Task: estimate the DFT-LDA result for NbMoSn2S8 (Pmm2) (+1.5% biaxial strain in the (010) plane).
Answer: density of states N(E) averaged over approximately E<sub>F</sub> ± 0.4 eV 0.460 states/eV per atom

Q: What does HSE06@PBE give for SnZrSr<sub>2</sub>O<sub>6</sub> (P4/mmm)?
A: The calculated min. direct gap is 5.554 eV.

Q: What does PET-MAD-S 1.6 (machine-learned potential) give for Mo<sub>2</sub>HfN<sub>3</sub> (P-6m2)?
A: The K<sub>0</sub> is 289 GPa.

Q: What does DFT (PBE) give for WO<sub>3</sub> (Pm-3m) (-2% uniaxial strain along [001]) (remark: without LO-TO splitting)?
A: The highest phonon wavenumber at q = 0 (without LO–TO splitting) is 618 cm^-1.

Task: estimate the DFT (PBEsol) result for NbTaI<sub>8</sub> (P422).
Answer: formation energy from the elements -0.63 eV atom⁻¹

Task: estimate the DFT (PBE) result for L10 ZnPd (P4/mmm) (remark: without LO-TO splitting).
Answer: highest phonon wavenumber at q = 0 (without LO–TO splitting) 173 cm^-1

Task: estimate the DFT (PBE) result for ZnHgCd<sub>2</sub>Se<sub>4</sub> (Cm) (+1% biaxial strain in the (001) plane).
Answer: atomic volume 28.5 Å^3/atom

Q: What does DFT (PBEsol) give for Al<sub>2</sub>B<sub>3</sub>N<sub>5</sub> (C2) (-3% biaxial strain in the (001) plane)?
A: The calculated min. direct gap is 3.560 eV.

Task: estimate the PET-MAD-S 1.6 (machine-learned potential) result for Sb (Im-3m).
Answer: structural energy difference relative to the I41/amd form 187.9 meV atom⁻¹

Task: estimate the r2SCAN meta-GGA result for Rb3MnZn2F9 (P63/mmc).
Answer: highest spin moment of any atom 4.620 Bohr magnetons

Task: estimate the GW (G₀W₀@PBE) result for Al<sub>3</sub>InSb<sub>2</sub>As<sub>2</sub> (Amm2).
Answer: calculated min. direct gap 0.920 eV

Q: What does PET-OMat-S (machine-learned potential) give for HfSiC<sub>2</sub> (P6<sub>3</sub>mc)?
A: The minimum optical phonon frequency ω<sub>min</sub> at the Γ point (imaginary modes negative) is 35.02 cm^-1.

Q: What does PW91 give for MnFeCo2 (P4/mmm)?
A: The calculated VBM–CBM gap is 0.00 eV.

Q: What does DFT-LDA give for Ni<sub>9</sub>Fe<sub>2</sub>Mn (Cmmm) (at 6 GPa)?
A: The net magnetic moment μ is 1.15 Bohr magnetons per atom.

Q: What does DFT-LDA give for monoclinic Hg₇SeSTe₅ (Cm) (+1.5% biaxial strain in the (001) plane)?
A: The distance from Te to its farthest first-shell neighbor is 2.823 Å and the (001) out-of-plane strain is -1.389 %.

Q: What does DFT (PBEsol) give for ScMg (Pm-3m) (on the lattice of MgAg)?
A: The single-crystal elastic constant C44 is 74.45 GPa, the isotropically averaged Drude plasma energy is 4.357 eV, the mean ρ<sub>0</sub> × λ over crystal directions is 8.766 10⁻¹⁶ Ω m² and the Poisson's ratio ν<sub>H</sub> in the Hill approximation is 0.357.

Q: What does MACE-MPA-0 (machine-learned potential) give for Mo6GaAl (Pm-3)?
A: The polycrystalline longitudinal sound velocity is 6.737 km s⁻¹, the polycrystalline transverse sound velocity is 3.402 km s⁻¹ and the Debye temperature from elastic constants is 456.7 K.

Task: estimate the rev-vdW-DF2 result for Al<sub>2</sub>BaTe<sub>4</sub> (I422).
Answer: K<sub>0</sub> 26 GPa

Q: What does r2SCAN meta-GGA give for AgPtRu<sub>2</sub> (P3m1) (at 4 GPa)?
A: The ΔV/V<sub>0</sub> is -1.653 %.

Task: estimate the r2SCAN meta-GGA result for Pt<sub>2</sub>VSi<sub>3</sub> (Pmc2<sub>1</sub>).
Answer: atomic volume 14.3 Å^3/atom

Q: What does DFT (PBEsol) give for Te-I (+2.25% uniaxial strain along [1-100])?
A: The cell parameter a is 4.387 Å, the cell length c is 5.914 Å, the ρ is 6.537 g cm⁻³, the mean nearest-neighbor separation is 2.903 Å, the minimum distance from Te to its nearest neighbors is 2.900 Å and the distance from Te to its farthest first-shell neighbor is 2.907 Å.
In experiments on unstrained Te (P3121), a = 4.45, c = 5.93 Å (298 K). In experiments on unstrained Te (trigonal, P3121), the density is 6.2 g/cm³.

Task: estimate the DFT (PBE) result for Hg<sub>2</sub>BaCTe (P3m1).
Answer: calculated VBM–CBM gap 0.00 eV

Task: estimate the MACE-MPA-0 (machine-learned potential) result for NaCl-type AgF.
Answer: atomic volume 16.0 Å^3/atom
Measurements on it find a volume of 14.89 Å³/atom (diffraction).

Task: estimate the DFT (PBE) result for a two-dimensional structure of HgSnSeTe (+1.5% biaxial strain in its plane).
Answer: calculated min. direct gap 0.460 eV

Q: What does PBE0@PBE give for beta-Si<sub>3</sub>N<sub>4</sub> (P6<sub>3</sub>/m) (+1% uniaxial strain along [11-20])?
A: The calculated min. direct gap is 6.685 eV.
In the lab, unstrained Si3N4 (cubic spinel, Fd-3m) shows a band gap of 4.8 eV (powder, soft X-ray absorption and emission spectroscopy).

Q: What does DFT (PBE) give for AuAg2In (Fm-3m)?
A: The minimum optical phonon frequency ω<sub>min</sub> at the Γ point (imaginary modes negative) is 82.62 cm^-1.

Q: What does PET-OMat-S (machine-learned potential) give for In5B2N7 (R3m)?
A: The atomic volume is 13.2 Å^3/atom.

Task: estimate the r2SCAN meta-GGA result for MoNb (Cmm2).
Answer: distance from Mo to its farthest first-shell neighbor 3.224 Å

Task: estimate the r2SCAN meta-GGA result for Zr<sub>4</sub>MoN<sub>5</sub> (Immm).
Answer: atomic volume 11.7 Å^3/atom

Task: estimate the PBE+rVV10L result for ZnCdTe<sub>2</sub> (R3m) (+2% biaxial strain in the (0001) plane).
Answer: average electron effective mass 0.06 mₑ

Task: estimate the PET-OMat-S (machine-learned potential) result for SnHgBa<sub>4</sub>S<sub>6</sub> (P-3m1).
Answer: formation energy from the elements -1.41 eV atom⁻¹

Task: estimate the DFT (PBE) result for Ag<sub>2</sub>CuTeS<sub>3</sub>Br (Cm) (remark: doubtful).
Answer: static ε<sub>r</sub> 12.2